Calculated properties

(110) zinc-blende ZnSe surface (F-43m), 12.0 Å thick layer by PBEsol -> theoretical energy band gap 1.7 eV; vs measured: bulk ZnSe (F-43m): band gap 2.8 eV (0 K)
ZrTi2GeO8 (Pm), neutral Ge-on-Ti antisite (site 2 of 2), 24-atom cell by HSEsol -> theoretical largest energy gap near the Fermi level 4.756 eV, theoretical energy separation between the highest filled and lowest empty states 4.756 eV
Ga1 Mo6 Sb1 (Pm-3), neutral point defect Va_{Sb}, pure-element reservoirs, 32-atom supercell by PW91 (remark: doubtful: it includes the strain energy of another functional's geometry) -> formation energy 1.7 eV
tantalum disilicide (TaSi2) (P3_112), point defect Ni_{Si}, 1 of 18 replaced by MACE-MPA-0 (machine-learned potential) -> substitutional energy 0.4 eV
(110) L10 NiPt surface (P4/mmm), 7.7 Å thick layer by PBE -> average nearest-neighbor distance ⟨d_NN⟩ 2.595 Å, z_max − z_min of the slab's atomic positions 5.697 Å, minimum atomic pair distance r_min 2.580 Å
rhombohedral chromium(III) chloride (R-3), ultrathin sheet, number of layers: 1 by r2SCAN -> magnetization M 0.8 μ_B/atom
(010) C1 Hf1 N2 Zr2 surface (Imm2), 4.6 Å thick layer by PBE -> surface formation energy 1.6 J/m^2
TaMo2 (Fmmm), (110) surface, 6.6 Å film by PBE -> WF 3.9 eV
(11-20) C3 Hf1 Nb1 W2 surface (R3m), 7.9 Å thick layer by r2SCAN -> WF 3.7 eV
Al1 Ga2 P2 Sb1 (P3m1) by rSCAN (remark: doubtful: the gap is so narrow that the bands may be crossed or inverted) -> theoretical smallest direct gap 0.032 eV
VPt3 (Pm-3m) by PBEsol (remark: doubtful) -> Fermi-surface average of v_F 2.380 10⁵ m/s
Mo1 O6 W1 (P4mm), point defect H_{O} (next to 1 W), doped with 8.33% hydrogen by PBE (remark: doubtful) -> c-axis lattice parameter 4.067 Å, mean nearest-neighbor distance d_NN of the dopant site 1.757 Å
Ga1 O3 Sc1 (Cm), neutral point defect Va_{O} (next to 1 Ga and 3 Sc), pure-element reservoirs, 30-atom supercell by SevenNet-l3i5 (machine-learned potential) -> formation energy 6.1 eV
(11-20) Mo1 N2 W1 surface (P3m1), 5.6 Å thick layer by PBE -> WF 4.0 eV
Ge1 Si7 (Pm), neutral point defect Va_{Si} (site 4 of 7), supercell of 32 atoms, under germanium-rich conditions by PBEsol -> formation energy 3.5 eV
(11-20) Cd1 O4 Zn3 surface (P3m1), 6.7 Å thick layer by LDA -> theoretical energy band gap 1.1 eV; vs measured: Cd1 O4 Zn3 (alloy, P63mc): band gap 2.46 eV (film, near-band-edge luminescence)
delta-WN (P-6m2), (11-20) surface, 5.7 Å film by PBEsol -> WF 4.5 eV; vs measured: WN (phase not stated): work function 5 eV (capacitor top electrode material)
(110) HP3-silicon disulfide surface, 13.3 Å thick layer by PBEsol -> conduction band minimum below the vacuum level 4.0 eV
Al4 Cu1 Pt1 (R-3m) by SCAN -> D(E) averaged from about 0.4 eV below to about 0.4 eV above E_F 0.336 states/eV per atom
(0001) Cu3 In1 O2 surface (R-3m), 6.5 Å thick layer by PBE -> conduction band minimum below the vacuum level 3.8 eV
wurtzite aluminum nitride (P6_3mc), neutral point defect Va_{Al}, periodic cell with 36 atoms by LAK -> total spin magnetic moment of the cell 3 μB, maximum site-projected spin moment 0.478 μB
Ge1 O6 Si2 (C2), point defect Al_{Si}, doped with 12.5% aluminum by rev-vdW-DF2 -> total spin magnetic moment of the cell 1 μB, maximum site-projected spin moment 0.164 μB
Ga2 Se1 Te1 (P-3m1) by PBE+D3(BJ) -> ΔE_f -0.4 eV per atom
NaAu2 (Fd-3m), Cd substituting for Na, 1 in 8 by PBEsol (remark: doubtful: it includes the strain energy of another functional's geometry) -> substitutional energy 0.6 eV
(100) N4 Nb3 Ta1 surface (Imm2), 4.4 Å thick layer by PBEsol -> surface formation energy 2.9 J/m^2
HZO (HfZrO4) (P2_1/c), (001) surface, 5.3 Å thick layer by LDA -> surface formation energy 1.6 J/m^2
magnesium chloride (MgCl2) (Pna2_1) by SevenNet-l3i5 (machine-learned potential) -> atomic volume 33 Å3/atom; vs measured: MgCl2 (P-3m1): volume 22.68 Å³/atom (diffraction)
Al5P4As (R3m), (11-20) surface, 7.8 Å film by r2SCAN -> conduction band minimum below the vacuum level 4.3 eV
alpha-bismuth telluride by r2SCAN+D3(BJ) -> atomic volume 35 Å3/atom; vs measured: volume 33.95 Å³/atom (diffraction)
(100) Bi1 I1 O2 Sr1 surface (Cmcm), 5.9 Å thick layer by PBE -> valence band maximum below the vacuum level 6.1 eV
(100) La1 Ni2 Si2 surface (I4/mmm), 8.2 Å thick layer by r2SCAN -> theoretical energy band gap 0.0 eV
Pa3Sb4 (I-43d) by SevenNet-l3i5 (machine-learned potential) -> G_Hill 28.33 GPa, Young's modulus E in the Hill approximation 75.69 GPa, C11 127.5 GPa, C12 51.60 GPa, C44 23.27 GPa, Poisson's ratio from the Hill-averaged bulk and shear moduli 0.336